1. amorphous InGaZnO$_4$ with 6.9 OH groups/nm², In atom (bonded to 2 O of the surface) of intact adsorbed InCp, surface coverage 0.86 nm⁻²: PBEsol ΔSCF on r²SCAN+rVV10 geometries (remark: its lab check passed, but had no case like this; one small patch, and a learned potential made the glass; the surface is metastable, as it has a lower form; partly dissociated, with a bond stretched by over 18%; its calibration, in a metal, may not carry over) E$_B$(In 3d5/2) (adsorbate-free surface E$_{vac}$ = 0, calibrated to one experimental line) 449.46 eV
2. Pt_Mo in Mo(100) (site depth 1.4 Å): BEEF-vdW on rescaled rev-vdW-DF2 geometries (remark: the same calculation in rev-vdW-DF2 missed its lab check on pure metals) substitutional energy of Pt at the Mo site (μ_Pt and μ_Mo from the pure solids) 0.09 eV, seg. energy (ref. like site at depth 4.6 Å, negative favors this site) -0.14 eV
3. P42/nmc-phase ZrO$_2$ with 12.5% La and 6.25% Ge cation substitution, compensated by vacancies on 3.12% of the O sites, 0 GPa, Zr$_{26}$La$_4$Ge$_2$O$_{62}$ quasirandom supercell, single configuration: r²SCAN+rVV10 (remark: the tetragonal cell is distorted, and is tetragonal only on average) mean Bader charge on La atoms 2.15 e, mean Bader charge on Zr atoms 2.69 e, mean Bader charge on Ge atoms 2.49 e, mean Bader charge on O atoms -1.35 e
4. amorphous In-Ga-Zn oxide (In:Ga:Zn = 2:1:1), In atom (bonded to 6 O at 2.19 to 2.27 Å), defect-free, quenched sample 3: r²SCAN with semicore states (remark: such values missed their lab check, which had only other elements; a learned potential made the glass) QCC C_Q for In-115 -130 MHz
5. clean (0001) surface of ruthenium, TiCl4 adsorbed, 1.01 nm² supercell, gas pressure 10 Pa: transition-state theory on optB88-vdW//r²SCAN+rVV10 (remark: not checked against measurements) log₁₀ of the equilibrium fractional surface coverage of the undissociated molecule at 250 °C, reactions excluded 0.0
6. hexagonal close-packed titanium, migration of the F interstitial, path: the lowest for long-range travel: r²SCAN (remark: the same calculation in PBEsol missed its lab check) volume of migration, defined as +∂E$_m$/∂p 6.2 Å3, slope of migration energy vs. tensile biaxial strain in the (001) plane -58 meV/%, minimum strain derivative of the migration barrier over orientations, uniaxial stress along [100] (tensile strain positive) -26 meV/%, maximum strain derivative of the migration barrier over orientations, uniaxial stress along [100] (tensile strain positive) -15 meV/%
7. β-trisilicon tetranitride in P6$_3$/m, #176, S replacing N, at the N site with 3 Si neighbors (average distance 1.73 Å), spin moment 0 μB in the +1 charge state and 1 μB in the 0 charge state: r²SCAN (remark: one charge is never the lowest (negative U); one vibration describes it poorly; from an extrapolated curve; such barriers missed their lab check, and real ones can be far lower) E$_b$,n (classical, CC diagram, q = +1 before capture) 0.07 eV, Marcus electron-capture barrier, q = +1 0.07 eV, Marcus activation energy for hole capture by the defect in charge state 0 0.14 eV
8. amorphous Ga2O3, Ga atom (bonded to 4 O; 3.69 Å from the defect) at an O vacancy (charge +2; the missing O was bonded to 3 Ga; nearest metals Ga at 2.1 Å, Ga at 2.4 Å, Ga at 3.0 Å, Ga at 3.2 Å and Ga at 3.5 Å): LAK on r²SCAN geometries (remark: such values missed their lab check; a learned potential made the glass; the structure isn't a minimum in HSE06; includes a lasting rearrangement of the glass; the sign means little, as η is near 1) ⁷¹Ga quadrupolar coupling constant C_Q -15.6 MHz
9. orthorhombic iridium monosilicide(100) surface in Pnma, #62, outer planes as cut: Si/Si/Ir2/Si at depths of 0.0/0.7/1.8/2.8 Å, axes: 5.6 × 3.3 × 6.3 Å: optB88-vdW//rev-vdW-DF2 (remark: not checked against measurements) workfunction 5.01 eV; vs observed: IrSi (Pnma): work function 5.08 eV (photoemission in UHV)
10. amorphous In-Ga-Zn oxide (In:Ga:Zn = 2:1:2), O vacancy holding one H (charge 0; as H on metal; the missing O was bonded to 2 In and 1 Zn; nearest metals Zn at 1.8 Å, In at 2.1 Å, In at 2.4 Å, Zn at 2.9 Å and Ga at 3.6 Å): r²SCAN (remark: not checked against measurements; a learned potential made the glass; this form is never the stable one in HSE06) second-moment width √M$_2$ of the full In, Ga and H ESR hyperfine envelope 301.9 mT, square root of the second central moment of the full EPR spectrum due to In, Ga and H hyperfine interactions without the nucleus contributing most 6.7 mT, spin PR (fraction of the ~160-atom supercell) 0.042
11. WO2F2 in Cmcm: rev-vdW-DF2 (remark: has imaginary modes) V/N 13.3 Å3/atom
12. diamond cubic elemental silicon, substitutional B, charge state -1: PBEsol onsite force constant Φ$_{ii}$ of the boron atom along any direction 13.1 eV/Å²
13. Si_Ni substitutional defect at the Σ5 (310)[001] symmetric tilt GB in NiSi$_2$ (fluorite), antisite coverage of 1 atom per 0.92 nm²: RPBE (remark: not checked against measurements) E$_{seg}$ at the most stable segregation site, relative to a substitutional site in bulk NiSi$_2$ (negative if bound) -1.32 eV
14. alpha-Al2O3 in R-3c, P on O's site, charge +5, P relaxed off the site, like an interstitial beside a vacancy, no free-carrier scattering, 1e20 defects/cm³: HSE06 (partly with r²SCAN force constants) + T-matrix and Boltzmann transport (remark: the same calculation in r2SCAN missed its lab check on dopants that give free carriers; the defect's scattering is probably a little low) lattice thermal conductivity perpendicular to the c axis at room temperature 22.3 W/m·K, lattice thermal conductivity along the c axis at room temperature 23.4 W/m·K
15. Pt(MeCp)Me3 adsorbed on hydroxylated monoclinic HfO2(-111), with 2.3 terminal OH, 2.3 bridging OH and 2.3 H2O per nm², molecularly adsorbed at 0.76 per nm²: r²SCAN+rVV10 closest bonding distance of adsorbate C to surface Hf 3.03 Å, maximum change in Pt–C bond length upon adsorption 0.041 Å
16. Cu in Fm-3m, free-standing 2.27 nm thick (111) film, 11 atomic layers, 300 K, current along [1-21]: r²SCAN (remark: not checked against measurements) Sharvin conductance per unit width with E$_F$ shifted by -0.2 eV 31.5 G₀/nm, Sharvin conductance per unit width with E$_F$ shifted by -0.1 eV 31.9 G₀/nm, Sharvin conductance per unit width with E$_F$ shifted by +0.1 eV 32.5 G₀/nm, Sharvin conductance per unit width with E$_F$ shifted by +0.2 eV 32.3 G₀/nm
17. pseudomorphic niobium on gold (100): PBEsol (remark: the same calculation in r2SCAN+rVV10 missed its lab check on wetting) layer 1 addition energy per atom, relative to the equilibrium bulk metal (negative: wets) 0.81 eV, film growth energy per atom for monolayer 2, referenced to the relaxed bulk metal -0.27 eV, film growth energy per atom for monolayer 3, referenced to the relaxed bulk metal 0.31 eV, Δγ for the first monolayer, bulk-metal reference 1.57 J/m², energy per film atom to move the first monolayer from on top of the substrate to just below its top layer -1.27 eV
18. gaseous SiF2(NCO), name: difluoro(isocyanato)silicon: CCSD(T)//ωB97X-D3(BJ) (remark: not checked against measurements) vertical IE 9.77 eV, adiabatic ionization energy 8.25 eV, vertical EA 1.69 eV, adiabatic electron affinity 2.60 eV, negative-ion vertical detachment energy 3.53 eV
19. alpha-cristobalite SiO$_2$(101) with mixed OSiMe3/OH termination (2.4 and 2.4 groups/nm², respectively), band of the symmetric C-H stretch of CH3 bonded to Si (12 modes per cell), cell covering 1.6 square nanometres: rev-vdW-DF2 (remark: such values missed their lab check in r2SCAN+rVV10; one of several forms of this termination) intensity-weighted centroid of the harmonic frequencies 2940 cm⁻¹
20. wurtzite GaN with Ca on 12.5% of the cation sites and Zr on 12.5% of the cation sites, stress-free, one quasi-random Ga36Ca6Zr6N48 cell, single domain: r²SCAN+rVV10 clamped-ion e33 -0.81 C m⁻², internal-strain contribution to the piezoelectric constant e33 2.26 C m⁻², clamped-ion C33 373 GPa
21. single Ru atom on free-standing monolayer 1H-MoS$_2$ with a V_MoS6 vacancy complex (one Mo and its six S neighbours missing): HSE06+rVV10 on r²SCAN+rVV10 geometries (remark: the same calculation in r2SCAN+rVV10 missed its lab check; includes a lasting relaxation of the sheet; the empty opening is metastable) maximum binding energy over all sites, relative to the free atom (positive = bound) 6.08 eV, ΔE at the most stable site, relative to an adatom on the defect-free sheet -3.59 eV
22. gas-phase dissociation SnH3(OiPr) → SnH2(OiPr) + H: CCSD(T)//ωB97X-D3(BJ) (remark: not checked against measurements) dissociation energy at 0 K 3.15 eV
23. reaction RhCp(CO)2* → RhCp(CO)* + CO* on Rh(111) precovered with 5.1 O per nm², 1.57 nm² of surface per periodic cell: r²SCAN+rVV10//rev-vdW-DF2 (remark: the same calculation in rev-vdW-DF2 missed its lab check on clean surfaces' barriers; the saddle has no imaginary mode on a rigid slab; the slab's lower magnetic state isn't used) activation energy (E$_a$) relative to the adsorbed reactant state 0.04 eV, E$_{TS}$ relative to the gas-phase reactant -3.17 eV, TS energy shift, covered minus clean surface, gas-referenced 0.43 eV
24. cubic nickel monoaluminide in Pm$\bar{3}$m, #221, self-supporting film (orientation (100), thickness 0.72 nm), 5 atomic layers thick, Al-terminated top and bottom, top side covered with 6.1 ordered H adatoms per nm², current in the [010] direction at 300 K: RPBE on rescaled r²SCAN geometries (remark: not checked against measurements; for the clean film: a slightly lower magnetic state may exist) ballistic conductance normalized to the clean-film value in the same crystallographic direction 0.631
25. bare anatase TiO$_2$ (101) slab, etch step SF6(g) → F (on 1 Ti) + SF5 (on 1 O) (SF6 breaking its S-F bond), simulation cell with a 1.16 nm² cross-section parallel to the surface: r²SCAN+rVV10 zero-point vibrational energy correction to the barrier from the adsorbed state -0.06 eV, ΔZPE of the transition state relative to the separated reactants -0.05 eV, zero-point vibrational energy correction to the adsorption energy before reaction 0.01 eV, ZPE correction to the reaction energy (separated reactants → product) 0.00 eV
26. 4H-carborundum, Cr replacing Si, at the 2b Wyckoff position with 4 C nearest neighbours, average distance 1.89 Å: r²SCAN with HSE06 band edges (remark: this method missed its lab check) lowest stable charge state -1 e
27. GaAs in F-43m, Tl on Ga's site at the coherent twin boundary on (111), a rotation twin, charge 0: PBEsol on rescaled r²SCAN geometries (VASP) (remark: not checked against measurements) ΔE$_{seg}$ (site adjacent to the fault plane, nearest position, negative = segregation favored) -0.029 eV
28. cubic diamond (carbon), substitutional Mg, charge +1, spin 3/2, about Td symmetry, nucleus: Mg with 12 C at 1.87 to 2.56 Å, part of the defect, 1.87 Å from the atom with the most spin: r²SCAN on HSE06 geometries C$_Q$(²⁵Mg) 0.00 MHz, spin-up minus spin-down electron count in the atom's Voronoi cell 0.183 electrons
29. first-order saddle point along the gas-phase silylation pathway from MoF$_6$ + Si$_2$H$_6$ to Mo(SiH$_3$)F$_5$ + SiH$_3$F, on the singlet potential energy surface: ωB97X-D3(BJ) distance between the Mo and F atoms of the bond being broken 1.96 Å, breaking-bond Mo-F MBO 0.62, Si–Si distance of the bond being broken 2.51 Å, breaking Si···Si Mayer bond order 0.57, forming Mo–Si bond length 2.99 Å, Mayer bond order of the forming Mo-Si bond 0.44
30. P42/nmc Hf$_{0.5}$Zr$_{0.5}$O$_2$ containing 12.5 cation% P and compensating cation vacancies on 3.12% of the cation sites, 0 GPa, Zr$_{14}$Hf$_{13}$P$_4$O$_{64}$ quasirandom supercell, single configuration: LDA (remark: the same calculation in r2SCAN+rVV10 missed its lab check; the tetragonal cell is distorted, and is tetragonal only on average) ⟨ε^S⟩, static relative permittivity 29.7, smallest principal component of the clamped static dielectric tensor 20.7, median principal value of the static relative permittivity tensor, constant strain 28.6, largest principal static ε$_r$ at constant strain 40.0
31. CH$_3$N(CH$_3$)CH$_2$CHCH$_2$ on the Al-terminated (001) surface of θ-phase CuAl$_2$: r²SCAN+rVV10//rev-vdW-DF2 (remark: the same calculation in rev-vdW-DF2 missed its lab check on binding energies) adsorption free energy in the harmonic approximation at 200 °C and 10 Pa -0.52 eV, adsorption free energy in the harmonic approximation at 300 °C and 10 Pa -0.21 eV, adsorption free energy in the harmonic approximation at 400 °C and 10 Pa 0.09 eV
32. amorphous MoO3 with 4.1 OH per nm² (a model of molybdenum's native oxide), reaction OH* + EtOH → OEt* + H2O (EtOH = ethanol), 1.46 nm² cell, gas at 10 Pa: transition-state theory on HSE06-D3(BJ)//r²SCAN+rVV10 (remark: r2SCAN+rVV10 missed its lab check on sticking probabilities; one patch of a glass that a learned potential made) activation energy of the reaction from the adsorbed state, from the local Arrhenius slope at 250 °C 0.86 eV, log k (base 10, k in s⁻¹) for the surface reaction from the adsorbed state at 250 °C 4.3, log10 of the probability of reaction per gas-surface collision at 250 °C -3.5